When Ti2CSn MAX phase (P63/mmc) (+1.6% biaxial strain in the (0001) plane) is calculated with PET-MAD-S 1.6 (machine-learned potential), the elastic strain energy is 6.126 meV per atom and the ⟨σ∥⟩ (tension positive) is 4.040 GPa. When In₃V₃N₈ (Pm, No. 6) is calculated with PET-OMAD-S (machine-learned potential) (remark: without LO-TO splitting), the ω_max(Γ) is 941 cm⁻¹. We ran HSEsol on Cd₂BiBr (P-6m2, No. 187) and found that its calculated electronic band gap is 0.00 eV. When CrFeGe (P-62m, No. 189) is calculated with PET-OMat-S (machine-learned potential) (remark: doubtful: it relaxed to a cell whose proportions differ from the given one's by over 8%), the ΔEf is 0.02 eV/atom. We ran SevenNet-0+D3(BJ) (machine-learned potential) on YScInN₃ (Cmcm, No. 63) and found that its mean atomic volume is 12.9 A^3/atom. When GaIn₃O₆ (R3, No. 146) (at the lattice parameters of ScIn₃O₆) is calculated with DFT-PBE, the calculated electronic band gap is 0.84 eV. We ran PET-OMat-S (machine-learned potential) on bcc V and found that its K0 is 166 GPa. Experiment gives V (Im-3m) a bulk modulus of 158 GPa. We ran DFT-PBEsol on TaVO₅ (Pm, No. 6) and found that its directional harmonic mean hole mass ⟨1/mh*⟩⁻¹ is 2.040 mₑ. We ran SevenNet-l3i5 (machine-learned potential) on LiSrGaP₂ (I-4m2, No. 119) (-2% axial strain in the [110] direction) and found that its elastic strain energy is 1.414 meV per atom and its uniaxial stress (tension positive) is -1.146 GPa. We ran rev-vdW-DF2 on h-BN (P63/mmc) and found that its cell parameter a is 2.512 Å, its c is 6.585 Å, its ρ is 2.291 g/cm3, its average nearest-neighbor distance ⟨dNN⟩ is 1.450 Å, its min. B–1NN distance is 1.450 Å and its longest B bond length in the first coordination shell is 1.450 Å. As measured, BN (P63/mmc) has a = 2.504, c = 6.658 Å (hexagonal layered (h-BN), powder, 300 K, x-ray diffraction) and a density of 2.25 g/cm³ (hexagonal, theoretical). When In₂PAs (R3m, No. 160) (+2.4% equibiaxial strain in (11-20), other strain components zero) is calculated with DFT-PBE (remark: doubtful), the elastic strain energy is 11.96 meV per atom. When GeSn4C (Imm2) is calculated with DFT-PBEsol, the ρ is 6.030 g/cm3, the average nearest-neighbor distance ⟨dNN⟩ is 2.482 Å, the cell parameter a is 4.021 Å, the b is 4.201 Å, the c is 18.24 Å and the mean first-shell distance ⟨R⟩ for the Sn site is 2.625 Å. When NaBiTi₂O₆ (R3, No. 146) (-0.8% axial strain in the [0001] direction) is calculated with DFT-PBEsol, the mean atomic volume is 11.6 A^3/atom. When YSc₂InN₄ (P2/m, No. 10) ((001)-plane biaxial strain: +0.75%) is calculated with DFT-PBEsol, the cell parameter a is 5.654 Å, the b is 3.294 Å, the c is 5.668 Å, the ρ is 5.856 g/cm3, the average nearest-neighbor distance ⟨dNN⟩ is 2.279 Å and the min. N–1NN distance is 2.239 Å. We ran DFT-PBEsol on MnP-type NiSi (Pnma, No. 62) ((001)-plane biaxial strain: +1%) and found that its electronic DOS in a window of about ±0.2 eV centered on the Fermi energy is 0.274 states/eV per atom. We ran PBE0 on SeI₂ (P4₂/mnm, No. 136) and found that its calculated Eg (direct) is 2.409 eV. We ran PET-OMAD-S (machine-learned potential) on Zn₂SeTe (P3m1, No. 156) (under +4.5% shear between [11-20] and [1-100]) (remark: without LO-TO splitting) and found that its ω_max(Γ) is 210 cm⁻¹. When CuGaO₂ (P3m1, No. 156) (at the lattice parameters of CuAlO₂) is calculated with DFT-PBEsol, the average Fermi velocity is 1.065 10⁵ m/s. When CdZnSi₂O₆ (R3, No. 146) (+4.5% equibiaxial strain in (0001), other strain components zero) is calculated with WC, the calculated electronic band gap is 2.43 eV. We ran PET-OMat-S (machine-learned potential) on AuMnV₂O₇ (C2, No. 5) (remark: without LO-TO splitting) and found that its ω_max(Γ) is 830 cm⁻¹. We ran r²SCAN+D3(BJ) on In₄Ga₄SSe₇ (P3m1, No. 156) ((0001)-plane biaxial strain: -0.75%) and found that its directional harmonic mean hole mass ⟨1/mh*⟩⁻¹ is 0.463 mₑ, its elastic strain energy is 1.054 meV per atom and its ⟨σ∥⟩ (tension positive) is -0.812 GPa. When tetragonal ZrO₂ is calculated with SevenNet-l3i5 (machine-learned potential), the C44 is 6.85 GPa, the Poisson's ratio (Voigt–Reuss–Hill average) is 0.376, the isotropic aggregate VP is 6.096 km/s, the S-wave velocity of the polycrystalline material is 2.719 km/s and the Debye temperature ΘD from the average sound velocity is 401.8 K. Measurements on it find a Poisson's ratio of 0.31 (298 K, partially stabilised with 3 mol% Y2O3). Measurements on ZrO2 (phase not stated) find a longitudinal speed of sound of 7020 m/s (ceramic, sample density 5.70 g/cm3) and a transverse speed of sound of 3660 m/s (ceramic, sample density 5.70 g/cm3). When SiO₂ (I-4m2, No. 119) ((100)-plane biaxial strain: +0.75%) is calculated with DFT-PBEsol, the c is 12.27 Å, the ρ is 1.558 g/cm3, the average nearest-neighbor distance ⟨dNN⟩ is 1.625 Å, the min. Si–1NN distance is 1.618 Å, the longest Si bond length in the first coordination shell is 1.636 Å and the (100) out-of-plane strain is -0.595 %. In the lab, unstrained SiO2 (phase not stated) shows a density of 2.6 g/cm³ (not fused silica). We ran DFT-PBE on B2 FeCo and found that its ρ is 8.232 g/cm3, its average nearest-neighbor distance ⟨dNN⟩ is 2.468 Å, its cell parameter a is 2.850 Å and its average nearest-neighbor distance at the 8-coordinate Fe site is 2.468 Å. Experiment gives it a density of 8.23 g/cm³ (wairauite, calculated from X-ray cell) and a = 2.855 Å (CsCl type (B2)).